Calculated properties

MnAl intermetallic (Pm-3m), point defect Pd_Al, 1 in 16 | r²SCAN | lattice parameter a 3.041 angstrom | average distance from the impurity site to the 8 nearest atoms 2.699 angstrom | ΔV_atom/V_atom 0.956 %
W2N3 (tungsten nitride) (P63/mmc) | r2SCAN+rVV10 | lattice parameter a 2.889 angstrom | c 15.38 angstrom [experiment: a = 2.89, c = 15.286 Å]
La2STe2 (Cmc21) | HSE06 | lattice parameter a 4.539 angstrom | b 17.79 angstrom | c 8.258 angstrom
Ni2CuAl5 intermetallic (R3m) | r²SCAN | lattice parameter a 2.773 angstrom | c 48.99 angstrom | theoretical density 4.823 g/cm^3 | average nearest-neighbour interatomic distance 2.498 angstrom | minimum distance between any two atoms 2.407 angstrom
1T-ZrTe2 (P-3m1), point defect Hf_Zr, 1 in 9 | r2SCAN+D3(BJ) | lattice parameter a 3.983 angstrom | c 6.719 angstrom | average distance from the impurity site to the 6 nearest atoms 2.878 angstrom | ΔV_atom/V_atom -0.037 %
CdHgZn2Te4 (cadmium mercury zinc telluride) (Pmm2), point defect Al_Zn, 1 in 8 | r²SCAN | lattice parameter a 4.470 angstrom | b 8.932 angstrom | c 6.452 angstrom | average distance from the impurity site to the 4 nearest atoms 2.670 angstrom | ΔV_atom/V_atom 1.251 %
CsKCa2Sb2 (cesium potassium calcium antimonide) (P4mm) | HSE06 | lattice parameter a 5.404 angstrom | c 8.588 angstrom | theoretical density 3.282 g/cm^3 | average nearest-neighbour interatomic distance 3.378 angstrom | avg. NN distance (Cs) 3.776 angstrom
Ni2Mo3O8 (nickel molybdenum oxide) (P63mc), point defect Fe_Ni (4-fold site), 1 in 4 | r²SCAN (remark: doubtful: a label or description may not fit the structure that was computed) | lattice parameter a 5.748 angstrom | c 10.23 angstrom | average distance from the impurity site to the 4 nearest atoms 1.867 angstrom | ΔV_atom/V_atom 0.821 %
V2NAs (P63/mmc) | r²SCAN | lattice parameter a 3.080 angstrom | c 11.32 angstrom
TaFeGe (tantalum iron germanide) (P-62m) | PBEsol | lattice parameter a 6.181 angstrom | c 3.729 angstrom | theoretical density 12.49 g/cm^3 | average nearest-neighbour interatomic distance 2.465 angstrom | minimum distance between any two atoms 2.382 angstrom
HfNb3CN2 (C2), point defect B_C, 1 in 5 | r²SCAN | lattice parameter a 6.315 angstrom | b 8.830 angstrom | c 4.451 angstrom | average distance from the impurity site to the 6 nearest atoms 2.236 angstrom | ΔV_atom/V_atom 0.601 %
La2AgZn4Ge3 (lanthanum silver zinc germanide) (C222), point defect Al_Ge (4-fold site), 1 in 9 | r²SCAN | lattice parameter a 6.089 angstrom | b 6.097 angstrom | c 10.65 angstrom | average distance from the impurity site to the 4 nearest atoms 2.573 angstrom | ΔV_atom/V_atom 0.081 %
Ca3Ag2Al7 intermetallic (R-3m) | r²SCAN | lattice parameter a 5.603 angstrom | c 26.72 angstrom [experiment: a = 5.614, c = 26.788 Å (diffraction)]
SiO2 (Ama2), S substituting for O (site 1 of 3), 1 in 32 | HSE06 | lattice parameter a 8.343 angstrom | b 8.994 angstrom | c 5.029 angstrom | average distance from the impurity site to the 2 nearest atoms 2.111 angstrom | ΔV_atom/V_atom 1.270 %
Ti2Pt2Se5Te3 (P3m1) | rVV10 | lattice parameter a 3.841 angstrom | c 23.00 angstrom
MgCrPd6 intermetallic (Pmmm) | r²SCAN | lattice parameter a 3.912 angstrom | b 3.915 angstrom | c 7.811 angstrom